crystal & symmetry & system & theory & remark & result & lab value \\
\hline
SrCaZrTiO$_{6}$ & F$\bar{4}$3m & - & MACE-MPA-0 (machine-learned potential) & - & heat of formation -3.3 eV per atom & - \\
Fe$_{6}$PtPd & P4/mmm & strained +2.4% in shear between [100] and [001] & PBEsol & - & density of states N(E) averaged over approximately E$_{F}$ ± 0.2 eV 1.134 states/eV per atom; spin polarization near the Fermi level -52.06 %; maximum site-projected spin moment 2.670 μB; elastic strain energy 1.917 meV per atom; shear stress 2.099 GPa & - \\
tetragonal SrC2 & I4/mmm & - & rSCAN & - & V/N 19 A^3/atom & volume 19.09 Å³/atom (diffraction) \\
cubic perovskite PZO & - & - & PBE & doubtful: it includes the strain energy of another functional's geometry & heat of formation -2.4 eV per atom & - \\